| Compound | Symmetry | System | Theory | Remark | Result | observed |
|---|---|---|---|---|---|---|
| ferroelectric orthorhombic HfO2 | - | hydrogen substituting for oxygen (4-fold site), 1 out of 16 | DFT-HSE06 | - | calculated max. energy gap near EF 3.918 eV; calculated gap between the highest occupied and lowest unoccupied levels 1.056 eV; total spin moment per cell 1 Bohr magnetons; maximum local spin moment 0.193 Bohr magnetons | undoped HfO2 (P21/c): band gap 5.9 eV |
| Hf2S7Se3Zr3 | - | titanium substituting for hafnium (next to 2 S and 4 Se) in a sheet, 1 out of 4 | HSE12s | - | calculated max. energy gap near EF 1.472 eV; calculated gap between the highest occupied and lowest unoccupied levels 1.472 eV | - |
| rhombohedral S6TeZn7 | R3m, #160 | - | DFT-HSE06 | - | calculated max. energy gap near EF 1.114 eV; calculated gap between the highest occupied and lowest unoccupied levels 1.114 eV | - |
| α-GeTe | R3m, #160 | - | r²SCANh | - | calculated max. energy gap near EF 0.897 eV; calculated gap between the highest occupied and lowest unoccupied levels 0.897 eV | optical gap 0.8 eV (crystalline, approximate absorption edge, probably Burstein-shifted above the true gap) |
| trigonal NaSrVF6 (sodium strontium vanadium fluoride) | P312, #149 | neutral interstitial fluorine, 27-atom host supercell | PBE0 | doubtful | calculated max. energy gap near EF 3.103 eV | - |
| tetragonal CoGe2O7Sr2 | P-421m, #113 | - | DFT-HSE06 | - | calculated max. energy gap near EF 3.356 eV; calculated gap between the highest occupied and lowest unoccupied levels 3.356 eV; maximum local spin moment 2.602 Bohr magnetons | ordered moment 2.81 μB (for Co, 2.5 K, neutron powder diffraction) |
| monoclinic Al4AsIn3P6 | Cm, #8 | - | DFT-PBEsol | - | calculated max. energy gap near EF 1.389 eV; calculated gap between the highest occupied and lowest unoccupied levels 1.389 eV | - |
| trigonal Ga7InSe7Te | P3m1, #156 | - | r²SCAN-L | - | calculated max. energy gap near EF 0.470 eV; calculated gap between the highest occupied and lowest unoccupied levels 0.470 eV | - |
| orthorhombic Sr3CaO4 (strontium calcium oxide) | Cmmm, #65 | sulfur substituting for oxygen (next to 2 Ca and 4 Sr), 1 out of 16 | DFT-HSE06 | - | calculated max. energy gap near EF 4.527 eV; calculated gap between the highest occupied and lowest unoccupied levels 4.527 eV | - |
| NiTa2O6 | P42/mnm | Mg substituting for Ta, 1 in 8 | DFT-HSE06 | - | calculated max. energy gap near EF 1.537 eV; calculated gap between the highest occupied and lowest unoccupied levels 1.537 eV; total spin moment per cell 5 Bohr magnetons; maximum local spin moment 1.746 Bohr magnetons | - |
| monoclinic As2S5 | C2/c, #15 | tin substituting for arsenic, 1 out of 8 | PBEsol0 | doubtful | calculated max. energy gap near EF 1.848 eV | undoped As2S5 (amorphous): optical gap 2.2 eV (optical absorption edge) |
| orthorhombic Ba2MgAs2 (barium magnesium arsenide) | Cmc21, #36 | rubidium substituting for barium (7-fold site), 1 out of 12 | DFT-PBEsol | - | calculated max. energy gap near EF 0.924 eV; calculated gap between the highest occupied and lowest unoccupied levels 0.000 eV | - |
| trigonal NaSnGaF6 (sodium tin gallium fluoride) | P312, #149 | - | DFT-HSE06 | - | calculated max. energy gap near EF 5.095 eV; calculated gap between the highest occupied and lowest unoccupied levels 5.095 eV | - |
| monoclinic NiWO4 (nickel tungsten oxide) | P2/c, #13 | - | DFT-HSE06 | not the ground state | calculated max. energy gap near EF 3.188 eV; calculated gap between the highest occupied and lowest unoccupied levels 3.188 eV; maximum local spin moment 1.714 Bohr magnetons | band gap 3.0 eV (monoclinic wolframite, powder, 300 K, optical absorption), ordered moment 2.25 μB (for Ni, by neutron diffraction, on a single crystal) |
| trigonal AsFrO6Te | P312, #149 | - | DFT (LDA) | - | calculated max. energy gap near EF 2.854 eV; calculated gap between the highest occupied and lowest unoccupied levels 2.854 eV | - |
| Cd3In2GeO8 | Cm | - | DFT-PBEsol | - | calculated max. energy gap near EF 0.299 eV; calculated gap between the highest occupied and lowest unoccupied levels 0.299 eV | - |
| NbOI3 | C2 | - | HISS | - | calculated max. energy gap near EF 1.814 eV; calculated gap between the highest occupied and lowest unoccupied levels 1.814 eV | - |
| monoclinic Cd4Mg3S6Se | Cm, #8 | arsenic substituting for sulfur (site 2 of 6), 1 out of 12 | r²SCANh | doubtful | calculated max. energy gap near EF 1.342 eV | - |
| monoclinic InAlS3 (indium aluminum sulfide) | C2/m, #12 | neutral aluminum antisite on the indium site, 30-atom host supercell | HSE06+D3(BJ) | - | calculated max. energy gap near EF 2.451 eV; calculated gap between the highest occupied and lowest unoccupied levels 2.451 eV | - |
| monoclinic InNbO4 | - | platinum substituting for indium, 1 out of 8 | DFT-HSE06 | - | calculated max. energy gap near EF 1.898 eV; calculated gap between the highest occupied and lowest unoccupied levels 1.898 eV; total spin moment per cell 1 Bohr magnetons; maximum local spin moment 0.577 Bohr magnetons | - |
| TiS2 | I4/m | neutral S vacancy (site 2 of 2), 36-atom cell | vdW-DF | doubtful: the moment doesn't fit the electron count, so bands are partly filled on this k-mesh | calculated max. energy gap near EF 0.638 eV; calculated gap between the highest occupied and lowest unoccupied levels 0.000 eV | undoped TiS2 (C6 (CdI2 type), P-3m1): optical gap 0.7 eV (298 K, near-stoichiometric, slightly Ti-rich) |
| CaWO4 | C2/c | Co substituting for W, 1 in 4 | r²SCAN+rVV10 | doubtful | calculated max. energy gap near EF 1.770 eV | - |
| monoclinic Be2La2O5 (beryllium lanthanum oxide) | C2/c, #15 | sulfur substituting for oxygen (site 3 of 4), 1 out of 20 | GW (G0W0 from r²SCAN) | - | calculated max. energy gap near EF 6.164 eV; calculated gap between the highest occupied and lowest unoccupied levels 6.164 eV | - |
| triclinic As2RhSi3 | P1, #1 | - | GW (G0W0 from HSE06) | doubtful | calculated max. energy gap near EF 1.165 eV; calculated gap between the highest occupied and lowest unoccupied levels 1.165 eV | - |
| rhombohedral NaSr2InBr6 (sodium strontium indium bromide) | R3, #146 | neutral strontium-site vacancy (site 1 of 2), 30-atom host supercell | DFT (LDA) | - | calculated max. energy gap near EF 1.781 eV; calculated gap between the highest occupied and lowest unoccupied levels 1.781 eV | - |
| kesterite Cu2Se4SnZn | - | chlorine substituting for selenium, 1 out of 20 | r²SCAN+D3(BJ) | - | calculated max. energy gap near EF 0.364 eV; calculated gap between the highest occupied and lowest unoccupied levels 0.000 eV | undoped Cu2Se4SnZn (I-4): band gap 1.0 eV (direct) |
| rhombohedral NiHgF6 (nickel mercury fluoride) | R-3, #148 | cadmium substituting for mercury, 1 out of 4 | DFT-HSE06 | - | calculated max. energy gap near EF 3.164 eV; calculated gap between the highest occupied and lowest unoccupied levels 3.164 eV | - |
| CdI2-type Se2Sn | - | - | DFT (LDA) | - | calculated max. energy gap near EF 0.201 eV; calculated gap between the highest occupied and lowest unoccupied levels 0.201 eV | band gap 1.0 eV (n-type) |
| Zn3Mo2O9 | P21/m | In substituting for Mo (site 2 of 2), 1 in 4 | DFT-HSE06 | - | calculated max. energy gap near EF 2.162 eV; calculated gap between the highest occupied and lowest unoccupied levels 0.998 eV; total spin moment per cell 3 Bohr magnetons; maximum local spin moment 0.861 Bohr magnetons | - |
| thortveitite-type O7Sc2Si2 | - | gadolinium substituting for scandium, 1 out of 8 | DFT-HSE06 | - | calculated max. energy gap near EF 6.510 eV; calculated gap between the highest occupied and lowest unoccupied levels 6.510 eV; total spin moment per cell 7 Bohr magnetons; maximum local spin moment 6.843 Bohr magnetons | - |
| tetragonal Ge3Si2 | I-4m2, #119 | tin substituting for silicon (site 1 of 2), 1 out of 20 | GFN1-xTB (tight binding) | - | calculated max. energy gap near EF 0.310 eV; calculated gap between the highest occupied and lowest unoccupied levels 0.310 eV | Si0.4Ge0.6 (alloy, amorphous): optical gap 1.53 eV (film, hydrogenated (about 10 at.% H), E04 gap (absorption 10^4 cm-1), photothermal deflection spectroscopy) |
| cubic Rb2LiFeF6 (rubidium lithium iron fluoride) | Fm-3m, #225 | - | DFT-HSE06 | - | calculated max. energy gap near EF 5.017 eV; calculated gap between the highest occupied and lowest unoccupied levels 5.017 eV; maximum local spin moment 4.335 Bohr magnetons | - |